Calculated properties

hexagonal MnNiSi (at 3 GPa) was studied in PBEsol, where its a equals 3.890 angstrom, its c equals 5.013 angstrom, its ρ equals 7.164 g/cm3, its mean nearest-neighbor separation equals 2.333 angstrom, its shortest bond length from Ni to its first coordination sphere equals 2.246 angstrom and its maximum first-shell Ni–neighbour separation r_max equals 2.572 angstrom. In experiments on MnNiSi (hexagonal Ni2In type, P63/mmc) at ambient pressure, a = 4.04, c = 5.38 Å (1273 K).
Mn3Cu (Pmmn) (-2.25% uniaxial strain along [001]) was studied in PBEsol (remark: doubtful), where its a equals 4.005 angstrom, its lattice parameter b equals 5.023 angstrom, its c equals 4.184 angstrom, its ρ equals 9.010 g/cm3, its mean nearest-neighbor separation equals 2.422 angstrom and its shortest bond length from Mn to its first coordination sphere equals 2.420 angstrom.
Pd6CuAuIn2 (P-1) ((001)-plane biaxial strain: -0.8%) was studied in r2SCAN, where its a equals 4.687 angstrom, its lattice parameter b equals 7.576 angstrom, its c equals 9.521 angstrom, its ρ equals 11.99 g/cm3, its mean nearest-neighbor separation equals 2.705 angstrom and its shortest bond length from Cu to its first coordination sphere equals 2.673 angstrom.
BaMoS4 (I4_1/a) was studied in HSE06, where its a equals 6.457 angstrom, its c equals 16.48 angstrom, its ρ equals 3.495 g/cm3, its mean nearest-neighbor separation equals 2.352 angstrom, its shortest bond length from S to its first coordination sphere equals 2.174 angstrom and its maximum first-shell S–neighbour separation r_max equals 2.174 angstrom.
Within PBEsol, Sc4TiCd5 (P4/mmm) ((110)-plane biaxial strain: -1%) is found to have an a of 3.444 angstrom, a c of 17.05 angstrom, a ρ of 6.483 g/cm3, a mean nearest-neighbor separation of 2.946 angstrom, a shortest bond length from Cd to its first coordination sphere of 2.870 angstrom and a maximum first-shell Cd–neighbour separation r_max of 3.477 angstrom.
Within r2SCAN, V5Ge3 (P6_3/mcm) ((0001)-plane biaxial strain: +3%) (remark: doubtful) is found to have an a of 7.481 angstrom, a c of 4.919 angstrom, a ρ of 6.584 g/cm3, a mean nearest-neighbor separation of 2.524 angstrom, a shortest bond length from Ge to its first coordination sphere of 2.545 angstrom and a maximum first-shell Ge–neighbour separation r_max of 2.991 angstrom. In experiments on unstrained V5Ge3 (Mn5Si3 type, P63/mcm), a = 7.29 Å.
C6H2Br2N2O (P212121) (at 2 GPa) was studied in HSE06+D3, where its a equals 3.934 angstrom, its lattice parameter b equals 6.398 angstrom, its c equals 26.55 angstrom, its ρ equals 2.762 g/cm3, its mean nearest-neighbor separation equals 1.334 angstrom and its shortest bond length from C to its first coordination sphere equals 1.079 angstrom. In the lab, C6H2Br2N2O (P212121) shows a = 4.098, b = 6.553, c = 26.857 Å (200 K, diffraction, on the paper's own axes).
C5H10N10O2 (P-1) (at 2 GPa) was studied in HSE06+D3, where its a equals 6.860 angstrom, its lattice parameter b equals 7.596 angstrom, its c equals 9.884 angstrom, its ρ equals 1.624 g/cm3, its mean nearest-neighbor separation equals 1.128 angstrom and its shortest bond length from H to its first coordination sphere equals 1.026 angstrom. As measured, C5H10N10O2 (P-1) has a = 7.296, b = 7.97, c = 10.126 Å (single crystal, 100 K, single-crystal X-ray diffraction, on the paper's own axes).
Within r2SCAN, Y12AlSn3 (P4/mmm) is found to have an a of 4.821 angstrom, a c of 19.29 angstrom, a ρ of 5.370 g/cm3, a mean nearest-neighbor separation of 3.395 angstrom, a shortest bond length from Y to its first coordination sphere of 3.371 angstrom and a maximum first-shell Y–neighbour separation r_max of 3.431 angstrom.
AgCd2InS4 (I-42m) was studied in PBEsol, where its a equals 5.823 angstrom, its c equals 11.48 angstrom, its ρ equals 4.912 g/cm3 and its mean nearest-neighbor separation equals 2.492 angstrom.
Within r2SCAN, RhIn3 (P42/mnm) is found to have an a of 7.036 angstrom, a c of 7.196 angstrom, a ρ of 8.341 g/cm3, a mean nearest-neighbor separation of 2.662 angstrom and a minimum distance from Rh to any other atom of 2.658 angstrom. When RhIn3 (P42/mnm) is measured, a = 6.983, c = 7.111 Å (single crystal, single-crystal XRD).
Pb2ZrSnO6 (Pm) ((001)-plane biaxial strain: -0.75%) was studied in r2SCAN, where its a equals 4.139 angstrom, its lattice parameter b equals 4.094 angstrom, its c equals 8.354 angstrom, its ρ equals 8.451 g/cm3, its mean nearest-neighbor separation equals 2.103 angstrom and its shortest bond length from O to its first coordination sphere equals 2.005 angstrom.
Within r2SCAN, Chevrel-phase Mo3Te4 is found to have an a of 10.38 angstrom, a c of 11.90 angstrom, a ρ of 7.159 g/cm3, a mean nearest-neighbor separation of 2.714 angstrom, a shortest bond length from Te to its first coordination sphere of 2.741 angstrom and a maximum first-shell Te–neighbour separation r_max of 2.894 angstrom. In the lab, Mo3Te4 (R-3) shows a = 10.2, c = 11.65 Å.
InAl3N2As2 (Cm) (at 3 GPa) was studied in r2SCAN, where its a equals 12.62 angstrom, its lattice parameter b equals 3.706 angstrom, its c equals 6.221 angstrom, its ρ equals 4.696 g/cm3, its mean nearest-neighbor separation equals 2.052 angstrom and its shortest bond length from In to its first coordination sphere equals 2.191 angstrom.
Within HSE06+D3, C10H12O8 (P-1) (at 1 GPa) is found to have an a of 4.823 angstrom, a lattice parameter b of 7.071 angstrom, a c of 8.470 angstrom, a ρ of 1.603 g/cm3, a mean nearest-neighbor separation of 1.166 angstrom and a shortest bond length from C to its first coordination sphere of 1.082 angstrom.
Within r2SCAN, Ba2YNbO6 (Fm-3m) is found to have an a of 8.459 angstrom, a ρ of 6.063 g/cm3, a mean nearest-neighbor separation of 2.219 angstrom, a shortest bond length from Y to its first coordination sphere of 2.234 angstrom and a maximum first-shell Y–neighbour separation r_max of 2.234 angstrom. When it is measured, a = 8.436 Å and the density is 6.11 g/cm³.